PBEsol on HSE06 bands + spin-orbit coupling run on half-Heusler PtTiGe, -1.6% biaxial strain in the (001) plane finished: hole mobility at 300 K (mean over directions) = 94.52 cm²/(V s), hole mobility at 300 K (in the strained plane, on average) = 100.6 cm²/(V s), hole mobility at 300 K (normal to the strained plane) = 82.29 cm²/(V s)
r2SCAN run on orthorhombic Bi₂SiO₅ (Cmc2₁), -1% biaxial strain in the (100) plane finished: longest distance from Si to its first shell of neighbours = 1.660 Å, strain normal to the (100) plane = 0.710 %
r²SCAN+rVV10 run on hexagonal FeGe (P6/mmm), -2.4% uniaxial strain along [1-100] finished: density of states within about 0.2 eV of the Fermi level = 0.540 states/eV per atom, spin polarisation near the Fermi level = 0.29 %, largest spin moment on one atom = 2.336 μB, energy relative to the unstrained cell = 6.109 meV/atom, uniaxial stress, positive in tension = -5.574 GPa [observed: unstrained FeGe (hexagonal, P6/mmm): ordered moment = 1.7 μB (for Fe, neutron diffraction)]
PBEsol+D3(BJ) run on K2Li4AsSb (Pmm2) finished: hole mass (harmonic mean over directions) = 0.358 m_e
HSE06 run on tetragonal ordered Sc₀.₇₅In₀.₂₅N (I4/mmm), +2% uniaxial strain along [001] finished: calculated band gap = 1.58 eV
vdW-DF-cx run on hexagonal BN (P-6m2), +1% uniaxial strain along [0001] finished: energy relative to the unstrained cell = 0.137 meV/atom, uniaxial stress, positive in tension = 0.521 GPa
MACE-MPA-0 (machine-learned potential) run on HfGe2 (Cmcm) finished: volume = 17.8 Å³ per atom [observed: volume = 18.03 Å³/atom (diffraction)]
mBEEF run on tetragonal AlNiCaSi₂ (I-4m2) finished: volume = 16.5 Å³ per atom
HSE03 run on tetragonal PdPt₂Cr (P4/mmm) finished: density of states within about 0.4 eV of the Fermi level = 0.793 states/eV per atom, spin polarisation near the Fermi level = 44.70 %, largest spin moment on one atom = 3.551 μB
r2SCAN run on trigonal Na₆OS₂ (P-3m1) finished: hole mass (harmonic mean over directions) = 0.946 m_e
r2SCAN run on tetragonal PtNiCu₂ (P4/mmm) finished: mean Fermi velocity = 2.722 10⁵ m/s
PET-MAD-S 1.6 (machine-learned potential) run on orthorhombic ordered Ga₀.₂₅Al₀.₇₅As (Pmm2) finished: volume = 22.9 Å³ per atom
SevenNet-l3i5 (machine-learned potential) run on tetragonal AlMg₂Y₃ (P4/mmm) finished: shear modulus (Hill average) = 16.83 GPa, Young's modulus (Hill average) = 45.24 GPa, elastic constant C11 = 59.53 GPa, elastic constant C12 = 46.02 GPa, elastic constant C13 = 43.05 GPa, elastic constant C33 = 54.11 GPa
r2SCAN run on monoclinic ordered Rb₀.₅Cs₀.₅AgAuP (C2) finished: mean distance from Au to its 2 nearest neighbours = 2.348 Å, mean distance from Ag to its 2 nearest neighbours = 2.382 Å
PBEsol run on hexagonal RbBC (P6₃/mmc) finished: bulk modulus = 122 GPa
SevenNet-l3i5 (machine-learned potential) run on K2AgOI (P4/mmm) finished: bulk modulus = 22 GPa
r²SCAN+rVV10 run on rhombohedral Ge₂Bi₂Te₅ (R3m) finished: lowest optical phonon at the zone centre (negative if imaginary) = 25.33 cm⁻¹
r2SCAN run on rhombohedral ZnPtF₆ (R-3) finished: volume = 12.3 Å³ per atom [observed: volume = 12.37 Å³/atom (diffraction)]
r²SCAN+rVV10 run on hexagonal LaFBr₂ (P6₃/mmc), +0.75% uniaxial strain along [11-20] finished: calculated band gap = 4.09 eV
r2SCAN run on tetragonal Al₂Ru₄WTi (P4/mmm) (remark: doubtful) finished: resistivity at 300 K = 30.3 μΩ cm
GW (G0W0@r²SCAN) run on trigonal Ga₂Ca₂Se₅ (P-3m1), on the lattice of Ca2Al2Se5 finished: calculated smallest direct gap = 1.420 eV
r2SCAN run on rhombohedral ordered Al₀.₂Sc₀.₄Ga₀.₄N (R-3m) finished: lowest optical phonon at the zone centre (negative if imaginary) = 98.50 cm⁻¹, lattice thermal conductivity across the c axis at 300 K = 8.872 W/(m K)
r2SCAN run on monoclinic Ti₂Sc₂O₇ (C2/m) finished: calculated band gap = 4.16 eV
r2SCAN run on orthorhombic LuSbO₄ (Cmmm) finished: bulk modulus = 186 GPa
PET-OMat-S (machine-learned potential) run on Li2Ba2ZrSe4S (Cm) finished: energy of formation = -1.63 eV per atom
PBEsol run on ZrO2 (C2/m) (remark: without LO-TO splitting) finished: top optical phonon = 805 cm⁻¹ [observed: ZrO2 (monoclinic, P21/c): highest zone-centre phonon = 753 cm⁻¹ (powder, Raman spectroscopy)]
vdW-DF3-opt2 run on rhombohedral Sr₂KO₆I (R-3), -1.5% biaxial strain in the (11-20) plane finished: calculated smallest direct gap = 3.224 eV
PBEsol run on cubic Sc₂CaO₄ (Fd-3m) finished: static permittivity = 17.7
MACE-MPA-0 (machine-learned potential) run on triclinic Cs₂Sb₂OTe₃ (P1) finished: lowest optical phonon at the zone centre (negative if imaginary) = 20.01 cm⁻¹
optB88-vdW run on orthorhombic CaCs₂Te₂ (Ibam) finished: energy of formation = -1.38 eV per atom
HSE06 run on MoGaB4 (P6/mmm) finished: density of states within about 0.2 eV of the Fermi level = 0.308 states/eV per atom
r²SCAN+D3(BJ) run on orthorhombic TeSe₂ (Cmmm) finished: density = 5.370 g/cm³, mean distance to the nearest neighbour = 2.712 Å, lattice constant a = 5.319 Å, lattice constant b = 8.474 Å, lattice constant c = 3.918 Å, shortest distance from Te to another atom = 2.793 Å